First-principles data

formula  space group  system  theory  result  experiment
ordered Sn0.5Ge0.5Te2  Cmc21  (010) plane strained biaxially by -0.75%  rev-vdW-DF2  lattice constant a 4.229 Å; lattice constant b 14.80 Å; lattice constant c 11.85 Å; density 6.283 g/cm³; mean distance to the nearest neighbour 2.810 Å; shortest distance from Sn to its first shell of neighbours 2.911 Å  -
ordered GeS0.25Se0.75  Pm  -  rev-vdW-DF2  lattice constant a 4.371 Å; lattice constant b 3.840 Å; lattice constant c 10.88 Å; density 5.087 g/cm³; mean distance to the nearest neighbour 2.543 Å; β of the conventional cell 90.35 °  -
IrCoAl2  P4/mmm  +3.6% strain applied along the [001] axis  DFT-PBEsol  lattice constant a 2.889 Å; lattice constant c 6.005 Å; density 10.11 g/cm³; mean distance to the nearest neighbour 2.509 Å; shortest distance from Co to its first shell of neighbours 2.482 Å; longest distance from Co to its first shell of neighbours 2.482 Å  -
ordered AlP0.8As0.2  Imm2  -3% strain applied along the [100] axis  DFT-PBEsol  lattice constant a 3.783 Å; lattice constant b 19.51 Å; lattice constant c 5.588 Å; density 2.688 g/cm³; mean distance to the nearest neighbour 2.363 Å; shortest distance from As to its first shell of neighbours 2.415 Å  -
ordered Ta0.2Nb0.8N  Amm2  -  DFT-r2SCAN  lattice constant a 2.879 Å; lattice constant b 2.951 Å; lattice constant c 25.55 Å; density 9.525 g/cm³; mean distance to the nearest neighbour 2.225 Å  -
CaCu5-type LaCo5  -  -1% strain applied along the [1-100] axis  DFT-PBEsol  lattice constant a 4.897 Å; lattice constant c 3.933 Å; density 8.746 g/cm³; mean distance to the nearest neighbour 2.487 Å; shortest distance from Co to its first shell of neighbours 2.404 Å; longest distance from Co to its first shell of neighbours 2.477 Å  unstrained LaCo5 (CaCu5 type, P6/mmm): density = 8 g/cm³; unstrained LaCo5 (P6/mmm): a = 5.12, c = 3.98 Å
Mg2Cd2SeTe3  Fmm2  (001) plane strained biaxially by +2.4%  DFT-PBEsol  lattice constant a 9.210 Å; lattice constant b 9.238 Å; lattice constant c 12.18 Å; density 4.715 g/cm³; mean distance to the nearest neighbour 2.691 Å; shortest distance from Te to its first shell of neighbours 2.789 Å  -
ZrNbN2  P4/mmm  -0.5% biaxial strain in the (001) plane  DFT-PBEsol  lattice constant a 3.141 Å; lattice constant c 4.473 Å; density 7.983 g/cm³; mean distance to the nearest neighbour 2.221 Å; shortest distance from Zr to its first shell of neighbours 2.221 Å; longest distance from Zr to its first shell of neighbours 2.237 Å  -
Mg2Co2Nb2O9  P-3c1  -  PBE+U  lattice constant a 5.227 Å; lattice constant c 14.17 Å  -
TaNbCN  Pm  -  DFT-PBEsol  lattice constant a 5.150 Å; lattice constant b 2.852 Å; lattice constant c 5.966 Å; density 11.36 g/cm³; mean distance to the nearest neighbour 2.222 Å; β of the conventional cell 90.01 °  -
CrRuB  Pmma  -  DFT-PBE  lattice constant a 10.53 Å; lattice constant b 2.877 Å; lattice constant c 6.207 Å  -
In2GaAl3P2N4  P1  (001) plane strained biaxially by +3.6%  DFT-PBE  lattice constant a 5.867 Å; lattice constant b 6.251 Å; lattice constant c 6.038 Å; density 4.334 g/cm³; mean distance to the nearest neighbour 2.075 Å; shortest distance from Ga to its first shell of neighbours 1.989 Å  -